Simulation summary

At the r2SCAN+SOC level, Cu3AsS4 (space group P-43m) (+1% biaxial strain in the (111) plane) shows an atomic volume of 18.4 Å^3/atom. In the lab, unstrained Cu3AsS4 (Pmn21) shows a volume of 18.27 Å³/atom (diffraction).

At the HSE06 level, CoScHf (space group Ima2) shows an atomic volume of 18.1 Å^3/atom.

According to r2SCAN+rVV10, Cr2La2O3S2 (space group I4/mmm) (remark: not the ground state) has an atomic volume of 16.3 Å^3/atom.

At the r2SCAN level, Zn2PS4 (space group I-42m) (remark: doubtful) shows an atomic volume of 20.5 Å^3/atom.

At the HSE06 level, ordered Ba0.5Sr0.5Ca2LaNi (space group I4/mmm) shows an atomic volume of 37.3 Å^3/atom.

At the LDA level, GaZr6Si (space group Pm-3) shows an atomic volume of 19.3 Å^3/atom.

At the r2SCAN+D3(BJ) level, YSmO2Br2 (space group Imma) (+0.5% biaxial strain in the (001) plane) shows an atomic volume of 20.3 Å^3/atom.

According to SCAN+rVV10, Al2AsSb (space group P-4m2) (+2.4% biaxial strain in the (001) plane) has an atomic volume of 26.5 Å^3/atom.

According to PBEsol, Mn2Al2SiGe (space group Imma) has an atomic volume of 14.0 Å^3/atom.

At the HSE06 level, WAl5 (space group R32) (+1.2% uniaxial strain along [1-100]) shows an atomic volume of 15.3 Å^3/atom.

According to vdW-DF-C09, Ga3BN2P2 (space group P-4m2) has an atomic volume of 13.7 Å^3/atom.

According to PBEsol, LiO (space group C2/m) has an atomic volume of 8.8 Å^3/atom. When LiO (P63/mmc) is measured, the volume is 8.37 Å³/atom (diffraction).

At the PBEsol level, L12 Pd3Fe (space group Pm-3m) shows an atomic volume of 14.0 Å^3/atom.

According to PBEsol, Al2CaB2O7 (space group R32) (at 2 GPa) has an atomic volume of 12.9 Å^3/atom.

At the HSE06 level, SnZnAgSc (space group Pmmm) shows an atomic volume of 19.5 Å^3/atom.

At the LDA level, ordered Rb2S0.5Se0.5 (space group P4/mmm) shows an atomic volume of 37.4 Å^3/atom.

At the SevenNet-0 (machine-learned potential) level, SnPbLi2S2Se2 (space group C2) shows an atomic volume of 24.7 Å^3/atom.

At the r2SCAN+D4 level, ordered AlP0.4As0.6 (space group I-4m2) (at 1.5 GPa) shows an atomic volume of 21.3 Å^3/atom.

According to PET-MAD-S 1.6 (machine-learned potential), Ca2BaI4Br2 (space group C2) has an atomic volume of 42.7 Å^3/atom.

According to r2SCAN, AuNbTiSc (space group P4mm) has an atomic volume of 18.3 Å^3/atom.

According to r2SCAN, YRhC2 (space group Amm2) (-1% uniaxial strain along [010]) has an atomic volume of 13.3 Å^3/atom.

At the PET-OMat-S (machine-learned potential) level, Cu2CdSnS2Se2 (space group Fmm2) shows an atomic volume of 23.5 Å^3/atom.

According to PET-OMat-S (machine-learned potential), InGa2NSb2 (space group Cm) has an atomic volume of 24.1 Å^3/atom.

According to r2SCAN, Cd3Mg2Te5 (space group I-4m2) has an atomic volume of 34.7 Å^3/atom.

At the PBEsol level, Sr2Sc2O5 (space group C2/m) (at 10 GPa) shows an atomic volume of 12.9 Å^3/atom.

At the SevenNet-0 (machine-learned potential) level, ordered HgS0.8Se0.2 (space group Cm) shows an atomic volume of 27.8 Å^3/atom.

At the GAM level, WTi3Zr2C6 (space group P4/mmm) shows an atomic volume of 11.0 Å^3/atom.

According to MACE-MPA-0+D3(BJ) (machine-learned potential), TaS2H (space group R3m) has an atomic volume of 14.9 Å^3/atom.

At the HSE06 level, InPt3 (space group R-3m) shows an atomic volume of 16.1 Å^3/atom. In the lab, InPt3 (Pm-3m) shows a volume of 15.86 Å³/atom (diffraction).

According to MEAM (force field), NiV4 (space group C2/m) has an atomic volume of 13.0 Å^3/atom.

At the PBEsol level, Ni8Pd (space group I4/mmm) shows an atomic volume of 10.9 Å^3/atom.

According to HSE06, MgWS4 (space group P2/c) has an atomic volume of 20.4 Å^3/atom.